{"formula": "Ca5(AsO4)3F", "sg": "P-1", "xc": "DFT (r2SCAN)", "distance to the convex hull [meV atom⁻¹]": 0.0, "energy of cohesion [eV per atom]": 5.22, "density ρ [g/cm^3]": 3.77, "measured": "Ca5(AsO4)3F (svabite, P63/m): density = 3.695 g/cm³"}
{"formula": "orthorhombic Y5Sn11", "sg": "Immm", "xc": "DFT (r2SCAN)", "bulk modulus K [GPa]": 63}
{"formula": "tetragonal Y2AuSb4", "sg": "P-4m2", "xc": "r²SCAN+rVV10", "shear modulus μ [GPa]": 31.9, "elastic modulus (E) [GPa]": 83.7, "Poisson ratio": 0.31, "density ρ [g/cm^3]": 7.80, "bulk modulus B [GPa]": 74.2, "elastic anisotropy (universal index)": 0.24}
{"formula": "cubic BiCoSe", "sg": "P2_13", "xc": "DFT (r2SCAN)", "EFG V_zz (Bi) [×10²¹ V/m²]": 97.0, "EFG asymmetry parameter η at the Bi site": 0.00, "absolute value of the nuclear quadrupole coupling constant of bismuth [MHz]": 990, "position of the highest-frequency peak in the bismuth NQR spectrum [MHz]": 165, "EFG V_zz (Co) [×10²¹ V/m²]": -2.51, "EFG asymmetry parameter η at the Co site": 0.00}
{"formula": "Rb2BO3", "sg": "P63/mmc", "xc": "DFT (r2SCAN)", "d_NN(B–O) [Å]": 1.36, "d_NN(Rb–O) [Å]": 2.83}
{"formula": "tetragonal LiCe2CuO2Se2", "sg": "P-4m2", "xc": "DFT (r2SCAN)", "m_e* (DOS) [mₑ]": 2.4, "effective DOS N_c (T = 300 K) [cm⁻³]": 9.4e+19, "energy separation to the next conduction band of the same spin [eV]": 0.10, "m*_DOS,h [mₑ]": 32, "valence-band effective DOS at 300 K [cm⁻³]": 4.6e+21, "E(VB) − E(VB−1) in the spin channel of the valence-band maximum [eV]": 0.00}
{"formula": "tetragonal Zr2Rh5InB2", "sg": "P4/mbm", "xc": "DFT (r2SCAN)", "cell volume per atom [Å³/atom]": 14}
{"formula": "monoclinic NbVTe4", "sg": "P2/m", "xc": "r²SCAN+rVV10", "elastic modulus c44 [GPa]": 10.6, "elastic modulus c55 [GPa]": 9.7, "elastic modulus c66 [GPa]": 31.1, "elastic modulus c15 [GPa]": -0.2, "elastic modulus c25 [GPa]": 0.6, "elastic modulus c35 [GPa]": -0.2}
{"formula": "orthorhombic Ra2La2Fe4O11", "sg": "Cmmm", "xc": "r²SCAN+U shifted to the HSE06 gap", "n_∞": 2.21, "high-frequency dielectric constant": 4.87, "refractive index at 589 nm": 2.29, "birefringence in the long-wavelength limit": 0.018, "birefringence at 589 nm": 0.022, "V-number": 18}
{"formula": "trigonal CaSiTeO6", "sg": "P-31c", "xc": "r²SCAN shifted to the HSE06 gap", "direct-transition absorption onset at α = 1 × 10⁴ cm⁻¹ [eV]": 5.85, "calculated E_onset − E_g [eV]": 0.34, "direct-transition absorption onset at α = 10 × 10⁴ cm⁻¹ [eV]": 6.24, "α_direct at λ = 589 nm [per μm]": 0.00, "limiting efficiency of a 0.5-micrometre-thick solar cell based on the direct absorption spectrum [%]": 0.0}
{"formula": "BaMgAgSn2", "sg": "I-4m2", "xc": "DFT (r2SCAN)", "real part of the dielectric constant at a wavelength of 633 nm": 4.7, "imaginary part of the relative permittivity at 633 nm": 14}
{"formula": "LaZn3Ti4O12", "sg": "Im-3", "xc": "r²SCAN+U", "avg. Bader vol. (La) [Å3]": 16.0, "avg. Bader vol. (Zn) [Å3]": 9.7, "avg. Bader vol. (Ti) [Å3]": 6.9, "avg. Bader vol. (O) [Å3]": 11.6}
{"formula": "orthorhombic Sr2AuSi", "sg": "Amm2", "xc": "DFT (r2SCAN)", "mean imaginary part of the interband dielectric function from 800 to 2500 nm": 15}
{"formula": "monoclinic Bi2CuRuO6", "sg": "P2_1/c", "xc": "r²SCAN+U", "distance to the convex hull [meV atom⁻¹]": 78, "density ρ [g/cm^3]": 8.95, "E_form (SOC) [eV per atom]": -1.081}
{"formula": "orthorhombic C6H6CuN5", "sg": "Pmmn", "xc": "r²SCAN+rVV10", "m_e* (DOS) [mₑ]": 3.4, "effective DOS N_c (T = 300 K) [cm⁻³]": 1.6e+20, "CB1–CB2 separation [eV]": 0.10, "effective hole mass [mₑ]": 4.1, "m*_DOS,h [mₑ]": 6.8, "valence-band effective DOS at 300 K [cm⁻³]": 4.4e+20}
{"formula": "CsPrMo2O8", "sg": "Pccm", "xc": "DFT (r2SCAN)", "cell volume per atom [Å³/atom]": 17, "measured": "volume = 16.91 Å³/atom (diffraction)"}
{"formula": "hexagonal potassium hexafluoromanganate", "xc": "r²SCAN+U", "mean Mn spin magnetic moment including the spin polarization it induces [Bohr magnetons]": 3}
{"formula": "tetragonal Y2Mo3O12 (yttrium molybdate)", "sg": "P-42_1m", "xc": "DFT (r2SCAN)", "avg. Bader vol. (Y) [Å3]": 12.8, "avg. Bader vol. (Mo) [Å3]": 11.4, "avg. Bader vol. (O) [Å3]": 17.6}
{"formula": "orthorhombic KBrO2F2", "sg": "Cmcm", "xc": "r²SCAN+SOC", "hole-band spin splitting [meV]": 0.00, "k-linear spin-splitting coefficient of the valence band [eV Å]": 0.00, "spin splitting of the conduction band [meV]": 0.00, "conduction-band spin-splitting constant α [eV Å]": 0.00}
{"formula": "Ba4SrIn6", "sg": "P-6m2", "xc": "DFT (r2SCAN)", "net spin moment [μB per atom]": 0.0}
{"formula": "tetragonal ordered Hf0.5Ti0.5NiCuGa", "sg": "P-4m2", "xc": "DFT (r2SCAN)", "EFG V_zz (Hf) [×10²¹ V/m²]": -2.46, "EFG asymmetry parameter η at the Hf site": 0.00, "absolute value of the nuclear quadrupole coupling constant of hafnium [MHz]": 201, "position of the highest-frequency peak in the hafnium NQR spectrum [MHz]": 43.0, "EFG V_zz (Ti) [×10²¹ V/m²]": 0.92, "EFG asymmetry parameter η at the Ti site": 0.00}
{"formula": "monoclinic Cu2Ru3O8", "sg": "C2/m", "xc": "r²SCAN+U", "d_NN(Ru–O) [Å]": 1.92, "d_NN(Cu–O) [Å]": 1.96}
{"formula": "tetragonal La4YMg5", "sg": "P4/mmm", "xc": "DFT (r2SCAN)", "net spin moment [μB per atom]": 0.0}
{"formula": "Mg2Pt3In2", "sg": "R-3m", "xc": "DFT (r2SCAN)", "imaginary dielectric function ε_2 (interband only) at 3 eV": 9.1, "imaginary dielectric function ε_2 (interband only) at 5 eV": 5.6}
{"formula": "rhombohedral HfFe3Co8Ga4", "sg": "R-3m", "xc": "r²SCAN+SOC", "magnetocrystalline anisotropy K [MJ/m³]": 0.20, "E_MCA [meV per magnetic atom]": 0.022, "magnetic anisotropy field H_K [T]": 0.50, "dimensionless magnetic hardness (κ)": 0.50, "theoretical (BH)_max [kJ/m³]": 204, "spin magnetization μ₀M [T]": 1.01}
{"formula": "orthorhombic GdPtGe2", "sg": "Immm", "xc": "DFT (r2SCAN)", "shear modulus μ [GPa]": 60.6, "elastic modulus (E) [GPa]": 156, "Poisson ratio": 0.28, "density ρ [g/cm^3]": 10.6, "bulk modulus B [GPa]": 121, "elastic anisotropy (universal index)": 0.35}
{"formula": "triclinic Zn3Sn", "sg": "P-1", "xc": "DFT (r2SCAN)", "Bader partial charge averaged over Zn sites [e]": -0.01, "Bader partial charge averaged over Sn sites [e]": 0.02}
{"formula": "BaAgTeF", "sg": "P4/nmm", "xc": "r²SCAN+rVV10", "per-atom electron population of the occupied Ag(4d) states": 9.9, "Ag 4d-band center vs. VBM (occupied states) [eV]": -4.01, "per-atom electron population of the occupied Ba(5p) states": 6.0, "Ba 5p-band center vs. VBM (occupied states) [eV]": -12.97, "per-atom electron population of the occupied Te(5s) states": 1.8, "Te 5s-band center vs. VBM (occupied states) [eV]": -10.85}
{"formula": "rhombohedral Rb3SbO3Se", "sg": "R3c", "xc": "r²SCAN+rVV10", "EFG V_zz (Se) [×10²¹ V/m²]": 41.0, "EFG asymmetry parameter η at the Se site": 0.00}
{"formula": "Ca2Pd4As3P", "sg": "P-4m2", "xc": "DFT (r2SCAN)", "C_abs/V of a small sphere in water (400–700 nm) [μm²/μm³]": 31, "C_abs/V of a small sphere in water (700–1350 nm) [μm²/μm³]": 4.8}
{"formula": "monoclinic Mn2VSbO6", "sg": "P2_1/c", "xc": "r²SCAN+U", "E(VB) − E(VB−1) in the spin channel of the valence-band maximum [eV]": 0.00}
{"formula": "tetragonal Eu4Bi2O", "sg": "I4/mmm", "xc": "r²SCAN+rVV10", "per-atom electron population of the occupied Eu(5d) states": 1.3, "normalized first moment of the occupied Eu 5d projected density of states about E_F [eV]": -3.14, "per-atom electron population of the occupied Eu(4f) states": 6.9, "normalized first moment of the occupied Eu 4f projected density of states about E_F [eV]": -0.47, "per-atom electron population of the occupied Bi(6s) states": 1.5, "normalized first moment of the occupied Bi 6s projected density of states about E_F [eV]": -10.87}